LDA run on HgZnSe2 in R3m, (11-20) surface, 10.4 Å film finished: specific surface energy = 0.35 J/m²
PBE run on PtCoO2 in R-3m, (11-20) surface, 5.7 Å film finished: specific surface energy = 1.54 J/m²
PBEsol run on tungsten mononitride (WN) in P63mc, (10-10) surface, 10.0 Å film finished: vacuum work function = 4.89 eV [lab value: WN (phase not stated): work function = 5 eV]
PBE+U run on MgCoO2(1 0 0) slab in Pmn21, 4.9 Å film (remark: not the ground state) finished: VBM depth below vacuum = 3.99 eV
r²SCAN run on CaZrCo4Si4(0 1 0) slab in C2/m, 3.8 Å film finished: vacuum work function = 4.30 eV
MACE-MPA-0 (machine-learned potential) run on Al2Ga2CO4 in Cc finished: ΔHf = -1.92 eV per atom
SevenNet-l3i5 (machine-learned potential) run on InGa4AlN6 in Cm, neutral point defect N_i, 36-atom cell, from the pure elements finished: E_f = 2.79 eV
PBE run on YAl3P2N2 in Cm finished: harmonic mean of the directional hole effective masses = 0.531 m_0, formation energy referenced to the Cm phases of YAl3N4 and YAl3P4 = 44.08 meV/atom
HSE06@PBE run on dibismuth triselenide (Bi2Se3) in Pnma finished: computed energy band gap = 1.43 eV [lab value: Bi2Se3 (quintuple-layer structure, R-3m): band gap = 0.3 eV (ARPES)]
MACE-MPA-0 (machine-learned potential) run on marcasite-type ruthenium diarsenide in Pnnm, neutral point defect As_Ru, 24-atom cell, Ru-rich finished: E_f = 3.16 eV
PBEsol run on Ba3Sc2O6 in I4/mmm, (101) surface, 8.1 Å film finished: E_vac − E_CBM = 1.43 eV
PBEsol run on GeSi3C3Sn in P3m1, neutral C vacancy (site 2 of 3), 32-atom cell finished: electronic density of states near the Fermi level (within about 0.4 eV) = 0.167 states/eV per atom
PBE run on HfTa2C3 in P2/m, neutral point defect V_Ta (site 2 of 3), 24-atom cell, from the pure elements (remark: doubtful: it includes the strain energy of another functional's geometry) finished: E_f = 5.18 eV
vdW-DF-cx run on TaNb2C3 in Immm finished: electronic density of states near the Fermi level (within about 0.2 eV) = 0.340 states/eV per atom
PBE+D3(BJ) run on Sb2SSeTe in P21/m, sheet, 2 layers finished: E_vac − E_CBM = 4.57 eV
rev-vdW-DF2 run on ZrWS3Se in P3m1, neutral S-on-Se antisite, 24-atom cell, from the pure elements finished: E_f = -0.66 eV
PBEsol run on ordered Al0.5Ga0.5N in P3m1, neutral point defect V_Ga (site 1 of 2), 32-atom cell finished: mean radial shift ⟨Δr⟩ of the defect's first neighbours (negative if inward) = 0.183 Å, largest host-atom relaxation distance = 0.237 Å
PBEsol run on LaNi2Si2, (100)-oriented film, about 8 Å thick (on the ordered crystal's own axes), with Ca for the outermost La finished: vacuum work function = 4.12 eV
optB88-vdW run on 2H-MoSSe in P63mc, point defect P_S, under +1.5% of biaxial strain in the (0001) plane, 1 in 8 (remark: doubtful: it includes the strain energy of another functional's geometry) finished: substitution energy = 1.76 eV
PET-OMAD-S (machine-learned potential) run on Ga4Al2As3NP2 in C2 finished: vL (polycrystal) = 5.585 km s⁻¹, transverse elastic wave velocity in the polycrystal = 3.129 km s⁻¹, θD^el = 386.0 K
rev-vdW-DF2 run on WC-type niobium(III) nitride(11-20) slab, 5.8 Å film finished: computed energy band gap = 0.00 eV [lab value: bulk NbN (δ, cubic, Fm-3m): band gap = 0 eV (a metal, no gap)]
PBE0 run on rutile MgF2 in P42/mnm, (110) surface, 13.1 Å film finished: VBM depth below vacuum = 10.93 eV
PBEsol run on Co3Ni2Si10 in P-1 finished: electronic density of states near the Fermi level (within about 0.4 eV) = 0.223 states/eV per atom
optB86b-vdW run on Ga2Se2S in P1, neutral point defect S_Se (site 3 of 4), 30-atom cell, from the pure elements (remark: doubtful: it includes the strain energy of another functional's geometry) finished: E_f = -0.32 eV
LDA run on ordered Cd0.2Zn0.8Se in R3m, point defect Sb_Se (site 3 of 5), 20% Sb (remark: doubtful) finished: cell spin magnetic moment = 0.183 μB, largest atomic spin magnetic moment = 0.056 μB
PBE run on TiFe3Co2(1 0 0) slab in Cmmm, 6.0 Å film (remark: doubtful) finished: electronic density of states near the Fermi level (within about 0.2 eV) = 0.893 states/eV per atom, spin polarization ratio near the Fermi energy = -54.77 %, largest atomic spin magnetic moment = 2.611 μB
PW91 run on CdMn3Se4 in P3m1, point defect Bi_Se (site 4 of 4), under +2.4% of biaxial strain in the (0001) plane, 6.25% Bi finished: computed electronic gap between occupied and empty levels = 0.000 eV
r²SCAN run on A15-type V3Ge finished: unit-cell edge length a = 4.736 Å [lab value: a = 4.763 Å (A15)]
PET-MAD-S 1.6 (machine-learned potential) run on ordered In0.5Al0.5P0.5Sb0.5 in Pm finished: transverse elastic wave velocity in the polycrystal = 2.505 km s⁻¹, θD^el = 276.3 K
PBEsol run on ordered Mg0.25Zn0.75S0.75Se0.25 in R3m, point defect Cu_Zn (next to 4 S), 1 in 12 finished: unit-cell edge length a = 3.869 Å, lattice constant c = 38.27 Å, average distance from the impurity site to the 4 nearest atoms = 2.305 Å, volume change per atom = -0.787 %
LDA run on Ta2NbCN2(0 1 0) slab in Amm2, 9.1 Å film finished: computed energy band gap = 0.00 eV
rVV10 run on ScGe2SbTe5 in P3m1 finished: bulk modulus B0 = 41 GPa